DFT results

In experiments on LiI (Fm-3m), the volume is 27.00 Å³/atom (diffraction). According to r2SCAN0, lithium iodide (LiI) (space group Fm-3m, no. 225) has a volume per atom of 27.1 Å³/atom. At the RPBE level, Heusler AlZrPd$_{2}$ (space group Fm-3m, no. 225) shows a volume per atom of 17.2 Å³/atom. When LiZnPO4 (Cc) is measured, the volume is 12.02 Å³/atom (diffraction). According to r2SCANh, lithium zinc phosphate (LiZnPO$_{4}$) (space group Cc, no. 9) has a volume per atom of 11.9 Å³/atom. As measured, CuF2 (P21/c) has a volume of 11.57 Å³/atom (diffraction). At the revTPSS level, monoclinic copper(II) fluoride (space group P2$_{1}$/c, no. 14) shows a volume per atom of 11.8 Å³/atom.